{"compound": "In₂GaAl₂P₅", "space_group": "R3m", "system": "(112̄0) surface plane, 4.0 Å thin film", "method": "DFT-PBEsol", "average nearest-neighbor distance ⟨d_NN⟩ [Å]": 2.337, "z_max − z_min of the slab's atomic positions [Å]": 2.671, "minimum nearest-neighbour distance [Å]": 2.289}
{"compound": "Sr2PbO4-type cadmium stannate", "system": "(010) surface plane, 10.1 Å thin film", "method": "optB88-vdW", "ionization potential (IP) [eV]": 6.2}
{"compound": "CoNiTe₄", "space_group": "P3̄m1", "system": "(101̄0) surface plane, 13.3 Å thin film", "method": "MACE-MPA-0 (machine-learned potential)", "specific surface energy [J m⁻²]": 0.5}
{"compound": "In4Ga3As7", "space_group": "Cm", "system": "neutral In vacancy (site 3 of 4), 42-atom cell", "method": "DFT-PBE", "remark": "doubtful", "net magnetic moment of the simulation cell (spin only) [μB]": 0.001, "maximum site-projected spin moment [μB]": 0.000}
{"compound": "FeCoB", "space_group": "Fmmm", "method": "PW91", "total magnetic moment per atom [Bohr magnetons per atom]": 0.9}
{"compound": "Sb2SeTe2", "space_group": "Cm", "system": "(010) surface, 8.4 Å film", "method": "RPBE+D3", "ionization potential (IP) [eV]": 4.6}
{"compound": "GeSi₃C₃Sn", "space_group": "P3m1", "system": "(112̄0) surface plane, 5.0 Å thin film", "method": "DFT-PBEsol", "average nearest-neighbor distance ⟨d_NN⟩ [Å]": 1.909, "z_max − z_min of the slab's atomic positions [Å]": 4.752, "minimum nearest-neighbour distance [Å]": 1.577}
{"compound": "diamond (carbon)", "method": "PET-OMat-S (machine-learned potential)", "isotropic aggregate V_P [km/s]": 17.59, "polycrystalline transverse sound velocity [km/s]": 11.88, "Debye temperature (elastic) [K]": 2160, "expt.": "longitudinal speed of sound = 18 km/s (diamond, 293 K), transverse speed of sound = 12.8 km/s (diamond), Debye temperature = 1850 K (diamond, 300 K, calorimetric)"}
{"compound": "TiVGe₂Si₂", "space_group": "F222", "method": "DFT-PBEsol", "mean atomic volume [Å³ per atom]": 14}
{"compound": "zinc blende aluminum antimonide", "method": "DFT-PBEsol", "mean atomic volume [Å³ per atom]": 29, "expt.": "volume = 28.86 Å³/atom (diffraction)"}
{"compound": "Hf₅ZrN₆", "space_group": "P2/m", "system": "N-site O (site 2 of 4), 1 out of 12", "method": "MACE-MPA-0 (machine-learned potential)", "substitution energy [eV]": -1.1}
{"compound": "skippenite (Bi2Se2Te)", "space_group": "R-3m", "system": "sheet, 3 layers", "method": "PBE+D3(BJ)", "EA [eV]": 4.8}
{"compound": "Li₂MgPb", "space_group": "P6₃/mmc", "system": "neutral vacant Mg site, supercell size: 24 atoms, reference: pure elements", "method": "PET-OMat-S+D3(BJ) (machine-learned potential)", "ΔE_f [eV]": 0.9}
{"compound": "BiSbTe₃", "system": "neutral Te on the Bi site in a sheet, cell size N_atoms = 20", "method": "DFT-PBE", "thickness t measured between outermost atomic centres [Å]": 7.543, "avg. 1NN radial relaxation around the defect (+ outward, − inward) [Å]": 0.037, "displacement d_max of the most displaced host atom [Å]": 0.457}
{"compound": "CdBiS2Cl", "space_group": "Pnma", "system": "(001) surface, 6.3 Å film", "method": "DFT-PBEsol", "ionization potential (IP) [eV]": 5.4}
{"compound": "manganese selenide (MnSe)", "space_group": "R3̄m", "system": "neutral Mn on the Se site, cell size N_atoms = 28", "method": "DFT-PBE", "net magnetic moment of the simulation cell (spin only) [μB]": 3, "maximum site-projected spin moment [μB]": 4.047}